First-principles data

| compound | symmetry | case | functional | volume [Å³ per atom] | experiment |
|---|---|---|---|---|---|
| NbI5 | P-1 | at 8 GPa | r2SCAN+D3(BJ) | 30 | NbI5 (P-1) at ambient pressure: volume 37.95 Å³/atom (diffraction) |
| Cu2AlGaTe4 | Pc | - | GAM | 30 | - |
| triclinic C₃₀H₃₆Br₂N₂O₄ | P1̄ | at 1.5 gigapascals | r2SCAN+D4 | 8 | C30H36Br2N2O4 (P-1) at ambient pressure: volume 9.52 Å³/atom (153 K, diffraction) |
| FeSnPb | Ima2 | spins ferromagnetic | r²SCAN | 21 | - |
| triclinic CoS₂O₇ | P1̄ | - | PET-OMat-S (machine-learned potential) | 14 | - |
| rhombohedral Nb₂IrCo | R3̄m | - | PBEsol | 15 | - |
| orthorhombic In₄S₂SeTe₃ | Imm2 | - | BEEF-vdW | 28 | - |
| TlSe-type InGaTe₂ | - | +1% [100] uniaxial strain | PBEsol | 29 | - |
| NpNi2Sn2 | I4/mmm | - | r²SCAN | 20 | - |
| Ni3CuSn3 | Cm | - | HSE06 | 16 | - |
| tetragonal tantalum monoarsenide | I4₁md | - | PBEsol | 17 | - |
| tetragonal TaVAl₆ | P4/mmm | - | PET-OMAD-S (machine-learned potential) | 15 | - |
| trigonal TaZrSTe₃ | P3m1 | - | r2SCAN+rVV10 | 27 | - |
| cubic monogermane | I4̄3m | - | optB88-vdW | 14 | - |
| tetragonal LaAlO | P4/nmm | +2% biaxial strain parallel to (001) | PBEsol | 23 | - |
| Ta4Pd3Au | Pm | +1% biaxial strain in the (100) plane | PBEsol | 17 | - |
| orthorhombic Ba₂LaTaO₆ | Pmm2 | - | PBEsol | 18 | - |
| Ti4CoAu3 | P4/mmm | - | MACE-MPA-0 (machine-learned potential) | 16 | - |
| B2 RhTi | Pm3̄m | - | r²SCAN | 15 | RhTi (P4/mmm): volume 14.95 Å³/atom (diffraction) |
| cubic xenon | Fm3̄m | initially FCC | PET-OMat-S+D3(BJ) (machine-learned potential) | 63 | - |
| trigonal YSc₂O₃ | P3̄m1 | - | r²SCAN | 12 | - |
| trigonal ScGa₅B₂N₈ | P3m1 | - | HSE06 | 10 | - |
| tetragonal RbCoC₄O₄ | I4̄ | - | LDA | 15 | RbCoC4O4 (C2/c): volume 19.09 Å³/atom (diffraction) |
| orthorhombic Mg₂Hf₂SbAs | Cmcm | - | r2SCAN+D3(BJ)-ATM | 21 | - |
| orthorhombic Cu₂CrSiSe₄ | Pmn2₁ | +3.6% biaxial strain parallel to (100) | PET-OMat-S (machine-learned potential) | 23 | - |
| tetragonal Sc₂FeAl₄Ga₂ | I4/mmm | - | MS-PBEl | 17 | - |
| monoclinic Pb₃Se₄ | C2/m | - | PET-OMAD-S (machine-learned potential) | 30 | - |
| Pb7SSe4Te2 | R-3m | - | PBEsol | 29 | - |
| hexagonal TaW₃Se₈ | P6̄m2 | +1% [112̄0] uniaxial strain | GFN1-xTB (tight binding) | 19 | - |
| CoSn2 | I4/mcm | +1% uniaxial strain along [100] | PBEsol | 18 | unstrained CoSn2 (I4/mcm): volume 18.42 Å³/atom (diffraction) |
| tetragonal W₃Pd₂ | I4/mmm | +2% biaxial strain parallel to (110) | EAM (force field) | 17 | - |
| Ru2NiCu5 | C2/m | at 20 GPa | PET-OMat-S (machine-learned potential) | 11 | - |